Compound; Symmetry; Case; Functional; Result; observed
anti-K2NiF4-type Ca4P2O; -; with the lattice vectors of Ca4As2O; DFT-LDA; "second-order elastic constant C33 113.4 GPa; second-order elastic constant C44 40.95 GPa; Poisson's ratio (Voigt–Reuss–Hill average) 0.195; longitudinal wave speed cL in a polycrystal 6.750 km/s; polycrystalline transverse sound velocity 4.153 km/s; Debye temperature ΘD from the average sound velocity 490.3 K"; -
chalcopyrite MgSiAs2; I-42d; -; DFT (PBEsol); "second-order elastic constant C33 68.01 GPa; second-order elastic constant C44 40.95 GPa; Poisson's ratio (Voigt–Reuss–Hill average) 0.311; longitudinal wave speed cL in a polycrystal 5.239 km/s; polycrystalline transverse sound velocity 2.742 km/s; Debye temperature ΘD from the average sound velocity 319.4 K"; -
ordered In0.25Al0.75Sb; #115; -; DFT-LDA; "second-order elastic constant C33 77.97 GPa; second-order elastic constant C44 35.39 GPa"; -
ordered Mg0.5Zn0.5O; #156; -; AM05; "second-order elastic constant C33 142.7 GPa; second-order elastic constant C44 44.78 GPa; Poisson's ratio (Voigt–Reuss–Hill average) 0.353; longitudinal wave speed cL in a polycrystal 6.623 km/s; polycrystalline transverse sound velocity 3.160 km/s; Debye temperature ΘD from the average sound velocity 461.7 K"; -
In2AlP2Sb; #119; -; PW91; "second-order elastic constant C33 78.66 GPa; second-order elastic constant C44 34.29 GPa; Poisson's ratio (Voigt–Reuss–Hill average) 0.283; empirically estimated Vickers hardness 4.325 GPa; longitudinal wave speed cL in a polycrystal 4.621 km/s; polycrystalline transverse sound velocity 2.542 km/s"; -
BaZn2B2; #139; -; DFT (PBE); "second-order elastic constant C33 93.14 GPa; second-order elastic constant C44 43.56 GPa; direction-averaged Drude plasma frequency 4.834 eV; Drude ħω_p (ab-plane component) 5.475 eV; ħω_p,c 3.188 eV; orientationally averaged ρλ figure of merit 13.58 10⁻¹⁶ Ω m²"; -
Cd3S2Se; P-3m1; -; r2SCAN meta-GGA; "second-order elastic constant C33 124.7 GPa; second-order elastic constant C44 38.04 GPa; Poisson's ratio (Voigt–Reuss–Hill average) 0.296; longitudinal wave speed cL in a polycrystal 4.496 km/s; polycrystalline transverse sound velocity 2.419 km/s; Debye temperature ΘD from the average sound velocity 290.7 K"; -
S; #152; -; DFT (PBEsol); "second-order elastic constant C33 120.7 GPa; second-order elastic constant C44 7.51 GPa; Poisson's ratio (Voigt–Reuss–Hill average) 0.257"; S (amorphous, glassy): Poisson's ratio 0.379 (273 K)
LaLiTi2O6; P4/mmm; -; DFT (PBE); "second-order elastic constant C33 303.4 GPa; second-order elastic constant C44 69.11 GPa"; -
rutile SnO2; #136; -; LDA+U; "second-order elastic constant C33 401.9 GPa; second-order elastic constant C44 83.19 GPa; Poisson's ratio (Voigt–Reuss–Hill average) 0.325; longitudinal wave speed cL in a polycrystal 6.493 km/s; polycrystalline transverse sound velocity 3.304 km/s; Debye temperature ΘD from the average sound velocity 479.0 K"; C33 449.6 GPa (cassiterite (rutile structure), 298 K), C44 103 GPa (single crystal, ultrasonic pulse superposition), Poisson's ratio 0.29 (298 K), longitudinal speed of sound 7.02 km/s (rutile), transverse speed of sound 3.4 km/s (cassiterite, mean value for mineral), Debye temperature 570 K
Sr2AlNbO6; #123; -; DFT (PBEsol); "second-order elastic constant C33 290.0 GPa; second-order elastic constant C44 110.5 GPa; Poisson's ratio (Voigt–Reuss–Hill average) 0.234; longitudinal wave speed cL in a polycrystal 7.787 km/s; polycrystalline transverse sound velocity 4.587 km/s; Debye temperature ΘD from the average sound velocity 662.0 K"; -
AgCdN; #187; -; DFT (PBEsol); "second-order elastic constant C33 260.5 GPa; second-order elastic constant C44 14.58 GPa"; -